Computed values

At the HSE06 level, monoclinic La2NiMnO6 shows a calculated bandgap energy of 2.92 eV. In experiments on La2NiMnO6 (P21/c), the optical gap is 1.42 eV (assuming direct allowed transitions, at an unstated temperature, from a Tauc plot of absorption, on a polycrystal).
According to r²SCAN, Ca3Mg2Ni13 [R-3m] has a calculated bandgap energy of 0.00 eV.
According to r²SCAN, Sc4Ge2C [I4/mmm] has a calculated bandgap energy of 0.00 eV.
At the HSE06 level, Cd2P2O7 [C2/c] shows a calculated bandgap energy of 4.93 eV.
At the HSE06 level, MgTeO4 [P21/c] shows a calculated bandgap energy of 3.35 eV.
At the DD-r2SCANH with spin-orbit coupling level, zircon-type LuVO4 [I41/amd] shows a calculated bandgap energy of 5.46 eV. Measurements on it find a band gap of 3.79 eV (normal-incidence reflectance maximum).
According to r²SCAN, Ti5Mn4Cu [P4/mmm] has a calculated bandgap energy of 0.00 eV.
At the DD-r2SCANH with spin-orbit coupling level, La12In20O47Te [P1] shows a calculated bandgap energy of 2.99 eV.
According to DD-r2SCANH with spin-orbit coupling, KBiO2 [C2/c] has a calculated bandgap energy of 3.62 eV.
According to HSE06, NbBe8Sn3Si4As16 [I-4] has a calculated bandgap energy of 0.92 eV.
According to HSE06, PbZrO4 [Cmmm] has a calculated bandgap energy of 2.52 eV.
At the HSE06 level, TlNdS2 [R-3m] (remark: 4f levels left out) shows a calculated bandgap energy of 2.17 eV.
At the HSE06 level, BaGa2Te4 [I422] shows a calculated bandgap energy of 1.24 eV.
According to HSE06, Ruddlesden–Popper Sr3Ti2O7 has a calculated bandgap energy of 3.47 eV. In the lab, it shows a band gap of 3.2 eV (layered perovskite).
According to HSE06, NaTbSe2 [I41/amd] (remark: 4f levels left out) has a calculated bandgap energy of 2.42 eV.
According to DD-r2SCANH with spin-orbit coupling, KTaWO6 [Ima2] has a calculated bandgap energy of 5.61 eV.
According to HSE06, SrZrGe2O7 [C2] has a calculated bandgap energy of 5.84 eV.
According to r²SCAN, Mn12Ge5 [C2/m] has a calculated bandgap energy of 0.00 eV.
According to HSE06, BaCaPrBiO6 [P-1] (remark: 4f levels left out) has a calculated bandgap energy of 3.54 eV.
At the HSE06 level, Gd12Ta3SbO28 [C2/m] shows a calculated bandgap energy of 5.10 eV.
According to HSE06, ZrSe2S [P21/m] has a calculated bandgap energy of 1.01 eV.
According to HSE06, BaSrZnWO6 [F-43m] has a calculated bandgap energy of 4.59 eV. Measurements on BaSrZnWO6 (Fm-3m) find a band gap of 3.5 eV (powder, 295 K, diffuse reflectance).
According to r2SCANh, LuY17Ir6O36 [P1] has a calculated bandgap energy of 3.54 eV.
At the HSE06 level, HgHfF6 [R-3] shows a calculated bandgap energy of 5.66 eV.
At the HSE06 level, LaAl3O6 [C2/c] shows a calculated bandgap energy of 5.74 eV.
At the HSE06 level, ZrGeO4 [I41/amd] shows a calculated bandgap energy of 6.31 eV.
According to B3LYP, Bi2Au4O5 [Pnna] has a calculated bandgap energy of 2.36 eV.
According to HSE06, BaSbF5 [Pbcm] has a calculated bandgap energy of 6.12 eV.
At the r²SCAN level, Y6Te5Se [C2/m] shows a calculated bandgap energy of 0.00 eV.
At the HSE06 level, MgVO3 [Cmcm] shows a calculated bandgap energy of 4.20 eV.
According to HSE06, In3CrO6 [Ia-3] has a calculated bandgap energy of 3.25 eV.
According to HSE06, La2Sn2O7 pyrochlore has a calculated bandgap energy of 4.39 eV. In the lab, La2Sn2O7 (Fd-3m) shows a band gap of 4.5 eV (pyrochlore).